DFT results

DFT (PBEsol) gives the (11-20) surface of LiNbO3-type LiOsO3 (space group R3c) (5.0 Å film) an avg. NN distance r_NN of 1.870 Å, a film thickness (nucleus to nucleus) of 4.945 Å and a shortest interatomic distance of 1.763 Å.
SevenNet-l3i5 (machine-learned potential) predicts that orthorhombic PdNiSi2 (space group Pmn21) has a lowest q = 0 optical phonon frequency ν_opt (minus sign if imaginary) of 77.75 cm-1.
DFT (PBE) gives Cd at the In position in a sheet of ordered In0.5Ga0.5O (dopant: Cd, 25%) (remark: doubtful) a total magnetic moment per cell of 0.125 Bohr magnetons and a largest local spin magnetic moment μ_spin of 0.036 Bohr magnetons.
DFT (PBEsol) gives monoclinic TaNb3AsP3 (space group Cm) a calculated VBM–CBM gap of 0.00 eV.
DFT (PBEsol) gives the (100) surface of KCuS2 (space group Cmcm) (5.4 Å film) a calculated smallest direct gap of 1.043 eV.
DFT (PBEsol) gives rhombohedral Ca2N (space group R-3m) a mean atomic volume of 23.2 Å³/atom. As measured, it has a volume of 24.02 Å³/atom (298 K, diffraction).
DFT (PBE) predicts that hexagonal TaSnS2 (space group P63/mmc) (remark: doubtful) has a N(E) within ~0.4 eV of E_F of 0.335 states/eV per atom.
rev-vdW-DF2 gives trigonal Sb2S3 (space group P-3m1) a reciprocal of the direction-averaged inverse hole effective mass of 0.642 m0.
PBE+D3(BJ) predicts that the (110) surface plane of cubic CsKSnCl6 (space group F-43m) (7.4 Å thick film) has a conduction band minimum below the vacuum level of 4.53 eV.
SevenNet-0+D3(BJ) (machine-learned potential) gives the (001) surface plane of B1 CsI (3.8 Å thick film) a surface energy of 0.12 J m⁻².
HSE06@PBE predicts that a neutral O-site vacancy in 2H-AuAlO2 (32 atoms/cell) has a calculated largest energy gap near the Fermi level of 1.997 eV and a calculated E_LUMO − E_HOMO of 1.997 eV.
WC gives tetragonal Cu2TlS2 (space group I4/mmm) (remark: doubtful: it includes the strain energy of another functional's geometry) a ΔH_f of -0.28 eV per atom.
HSE06@PBE gives the (100) surface plane of orthorhombic ZnGeN2 (space group Pna21) (10.9 Å thick film) a calculated VBM–CBM gap of 2.40 eV. In the lab, bulk ZnGeN2 (orthorhombic, Pna21) shows a band gap of 3.3 eV.
r2SCAN+rVV10 gives trigonal Sn8Ge4PbSi3 (space group P3m1) a N(E) within ~0.4 eV of E_F of 0.185 states/eV per atom.
DFT (PBEsol) predicts that TbYAl8 (space group Imm2) has a largest local spin magnetic moment μ_spin of 5.900 Bohr magnetons and a ΔE_mix vs. Imma TbAl4 and Imma YAl4 of -0.448 meV per atom.
PET-OMAD-S+D3(BJ) (machine-learned potential) predicts that orthorhombic ordered W0.5Mo0.5Se2 (space group Pmma) has a mean atomic volume of 18.7 Å³/atom.